At the DFT-LDA level, Hf2ZrRh (P4/mmm) shows a formation energy per atom of -0.46 eV/atom.
According to DFT (r2SCAN), VNO (P21/c) has a lowest ω_opt(Γ) (< 0 if imaginary) of 188.0 1/cm, a Tr(κ_L)/3 at 300 K of 21.08 W m-1 K-1 and a direction-averaged lattice contribution to the thermal conductivity at 300 K with every element isotopically pure of 21.09 W m-1 K-1.
According to DFT-LDA, YZrSn4 (F-43m) has an average DOS within approximately ±0.2 eV of the Fermi level of 1.118 states/eV per atom.
According to hybrid DFT (HSE06), AgAcPH (P4/nmm) has a theoretical smallest direct gap of 0.584 eV.
At the DFT (PBEsol) level, ZnSnP2 (zinc tin phosphide) (P-4m2) (at 8 GPa) (remark: without LO-TO splitting) shows a highest Γ-point phonon frequency of 374 1/cm.
In experiments on AuSe (C2/m), the volume is 23.02 Å³/atom (diffraction). At the HSE06+D3(BJ) level, β-gold monoselenide shows a mean atomic volume of 22.2 Å3/atom.
At the MACE-MPA-0 (machine-learned potential) level, La2Ba2S3OCl2 (Pm) shows a mean atomic volume of 33.9 Å3/atom.
According to MEAM (force field), CoCu5 (P4/mmm) has a mean atomic volume of 11.7 Å3/atom.
According to HSE06+D3(BJ), Al4Se4BrClI2 (P1) has a lowest ω_opt(Γ) (< 0 if imaginary) of 41.02 1/cm.
When CoFe (Pm-3m) is measured, a = 2.857 Å (CsCl type) and the density is 8.2 g/cm³ (wairauite). At the DFT (r2SCAN) level, B2 CoFe (Pm-3m) shows a cell parameter a of 2.838 Å, a D_calc of 8.339 g/cm3, an average nearest-neighbour interatomic distance of 2.458 Å, a shortest bond length from Co to its first coordination sphere of 2.458 Å and a d_max from Co to its first coordination shell of 2.458 Å.
According to DFT (r2SCAN), MgTiN2 (R-3m) has a mean atomic volume of 9.8 Å3/atom.
At the PET-MAD-S 1.6 (machine-learned potential) level, TlGaCl3F3 (P1) shows a modulus of rigidity (Hill average) of 17.71 GPa, a polycrystalline Young's modulus (Hill) of 43.34 GPa, a highest zone-center phonon frequency of the computed cell of 525.5 1/cm, a formation energy referenced to the R-3 phases of TlGaF6 and TlGaCl6 of 40.37 meV atom⁻¹, a Poisson's ratio (Hill) of 0.224 and a longitudinal acoustic velocity (polycrystalline average) of 3.205 km/s.
According to SevenNet-0 (machine-learned potential), BeAg2TiSe4 (I-4) (at 3 GPa) (remark: without LO-TO splitting) has a highest Γ-point phonon frequency of 476 1/cm.
According to DFT (PBEsol), NaGaGeSeS3 (P1) has a theoretical energy gap of 2.48 eV.
At the DFT (PBEsol) level, CuInGe (F-43m) shows a compression modulus of 71 GPa.
According to DFT (PBEsol), GaAlBAs3 (P3m1) (at 10 GPa) (remark: doubtful: two programs disagree under PBEsol) has a Tr(κ_L)/3 at 300 K of 23.34 W m-1 K-1, a κ_L (⊥ c, 300 K) of 27.45 W m-1 K-1, a κ_L,c(300 K) of 15.13 W m-1 K-1 and a direction-averaged lattice contribution to the thermal conductivity at 300 K with every element isotopically pure of 23.65 W m-1 K-1.
According to hybrid DFT (HSE06), Y3ScO (Pm-3m) has a formation energy per atom of -1.12 eV/atom.
According to DFT (r2SCAN), Mg2SnGeAs4 (I-4) has a D_calc of 4.284 g/cm3, an average nearest-neighbour interatomic distance of 2.507 Å, a cell parameter a of 6.022 Å, a lattice constant c of 11.54 Å and a mean bond length at the As site for 4-fold coordination of 2.574 Å.
At the DFT (PBEsol) level, KYIn2Br6 (R3) shows a hole eff. mass (directional harmonic avg.) of 1.377 m_0, a modulus of rigidity (Hill average) of 3.04 GPa, a polycrystalline Young's modulus (Hill) of 8.47 GPa, an elastic modulus C11 of 22.53 GPa and an elastic modulus C12 of 18.26 GPa.
According to DFT (PBEsol), LiMgPdSn-type MnCoNiAl has an elastic modulus C12 of 157.2 GPa, an elastic modulus C44 of 148.0 GPa, a max. atomic spin moment m_s of 3.107 Bohr magnetons, a Poisson's ratio (Hill) of 0.290, a longitudinal acoustic velocity (polycrystalline average) of 6.528 km/s and a transverse wave speed c_T in a polycrystalline solid of 3.549 km/s.
At the HSE06+D3(BJ) level, OCl2 (I4_1/amd) shows a theoretical energy gap of 3.03 eV.
According to DFT-LDA, IrCu2Al (F-43m) has an average DOS within approximately ±0.2 eV of the Fermi level of 0.357 states/eV per atom and an average Fermi velocity of 7.155 10⁵ m/s.
According to DFT-LDA, Ag2ZnSn (I-4m2) has an average DOS within approximately ±0.2 eV of the Fermi level of 0.344 states/eV per atom and an average Fermi velocity of 10.09 10⁵ m/s.
At the rev-vdW-DF2 level, TlIn3Br4 (Cmmm) (remark: doubtful) shows a hole eff. mass (directional harmonic avg.) of 0.289 m_0.